Computed values

We ran DFT (PBEsol) on Y2FeAu (space group P4/mmm) and found that its average DOS within approximately ±0.4 eV of the Fermi level is 1.015 states/eV per atom, its degree of spin polarisation around E_F is -33.44 %, its MAE per atom (> 0 for easy axis) is -0.252 meV/atom, its magnetocrystalline anisotropy energy density (positive for an easy axis) is -1.990 MJ/m³ and its m_L (most magnetic element) is 0.056 μB.

We ran HSE06 hybrid DFT on LaAu4Ag (space group F-43m) and found that its average DOS within approximately ±0.4 eV of the Fermi level is 0.454 states/eV per atom.

When Cu2SnSTe2 (space group Imm2) is calculated with HSE06 hybrid DFT, the average DOS within approximately ±0.4 eV of the Fermi level is 0.114 states/eV per atom.

When CaMg2InO (space group No. 123) is calculated with DFT (PBEsol), the average DOS within approximately ±0.4 eV of the Fermi level is 0.323 states/eV per atom.

We ran SCAN+rVV10 on Ir2Ni4Al2C (space group No. 123) and found that its average DOS within approximately ±0.4 eV of the Fermi level is 0.337 states/eV per atom.

When NpAl2 (Fd-3m) is measured, the ordered moment is 1.51 μB (polycrystal, for Np, Mössbauer hyperfine field). When NpAl2 (space group No. 191) is calculated with HSE12s, the average DOS within approximately ±0.4 eV of the Fermi level is 0.496 states/eV per atom, the degree of spin polarisation around E_F is 9.87 % and the maximum spin magnetic moment on a single atom is 3.849 μB.

We ran rMS-RPBEl on TiCd (space group No. 129) and found that its average DOS within approximately ±0.4 eV of the Fermi level is 0.681 states/eV per atom.

We ran mBEEF on SrAg2Al (space group No. 63) and found that its average DOS within approximately ±0.4 eV of the Fermi level is 0.490 states/eV per atom.

Measurements on FeCo2Si (Fm-3m) find an ordered moment of 2.6 μB (L2_1 full Heusler, for Fe, 300 K, XMCD at L2). When FeCo2Si (space group No. 225) is calculated with r2SCAN-L, the average DOS within approximately ±0.4 eV of the Fermi level is 0.857 states/eV per atom, the degree of spin polarisation around E_F is -61.87 % and the maximum spin magnetic moment on a single atom is 2.858 μB.

We ran r2SCAN+SOC on Ba8PbGeP2 (space group No. 123) (1 + 1 superlattice) and found that its average DOS within approximately ±0.4 eV of the Fermi level is 0.537 states/eV per atom.

When Cu3C (space group No. 167) is calculated with DFT (PBEsol), the average DOS within approximately ±0.4 eV of the Fermi level is 0.494 states/eV per atom.

We ran OFR2 on dimolybdenum carbide (space group No. 164) and found that its average DOS within approximately ±0.4 eV of the Fermi level is 0.528 states/eV per atom.

We ran TASK on PdCuTe2Se2 (space group No. 3) (4 + 4 superlattice) and found that its average DOS within approximately ±0.4 eV of the Fermi level is 0.417 states/eV per atom.

We ran DFT-LDA on TiW (space group No. 221) and found that its average DOS within approximately ±0.4 eV of the Fermi level is 1.409 states/eV per atom.

We ran DFT (PBEsol) on Sn2MoWO8 (space group No. 25) (2 + 2 superlattice) and found that its average DOS within approximately ±0.4 eV of the Fermi level is 0.516 states/eV per atom.

We ran optPBE-vdW on ZnPd3 (space group P63/mmc) and found that its average DOS within approximately ±0.4 eV of the Fermi level is 0.858 states/eV per atom.

We ran r2SCAN meta-GGA on IrGaSi (space group No. 13) (2 + 2 superlattice) and found that its average DOS within approximately ±0.4 eV of the Fermi level is 0.259 states/eV per atom.

When HfVSe4 (space group No. 164) (2 + 2 superlattice) is calculated with r2SCAN+SOC, the average DOS within approximately ±0.4 eV of the Fermi level is 0.405 states/eV per atom, the maximum spin magnetic moment on a single atom is 1.454 μB and the maximum magnitude of the site-projected orbital moment is 0.034 μB.

When LaCoIn2Bi (space group No. 123) is calculated with HSEsol, the average DOS within approximately ±0.4 eV of the Fermi level is 0.467 states/eV per atom, the Voigt–Reuss–Hill shear modulus is 28.55 GPa, the isotropic Young's modulus in the Voigt–Reuss–Hill (VRH) scheme is 75.91 GPa, the elastic stiffness c11 is 149.3 GPa, the elastic stiffness c12 is 41.06 GPa and the elastic stiffness c13 is 40.19 GPa.

We ran DFT-LDA on WGe2 (space group I4/mmm) and found that its average DOS within approximately ±0.4 eV of the Fermi level is 0.269 states/eV per atom.

When CdHgSeS (space group No. 156) (3 + 3 superlattice) is calculated with r2SCAN meta-GGA (remark: doubtful: the k-mesh, or the interpolation on it, may be too coarse), the average DOS within approximately ±0.4 eV of the Fermi level is 0.303 states/eV per atom.

We ran rev-vdW-DF2 on Zr2Ta2SeSTe6 (space group P3m1) (2 + 2 superlattice) and found that its average DOS within approximately ±0.4 eV of the Fermi level is 0.464 states/eV per atom.

We ran MS2 on Nb2WAl (space group No. 123) and found that its average DOS within approximately ±0.4 eV of the Fermi level is 0.706 states/eV per atom.

When L12 titanium trialuminide (space group No. 221) is calculated with HSEsol, the average DOS within approximately ±0.4 eV of the Fermi level is 0.440 states/eV per atom.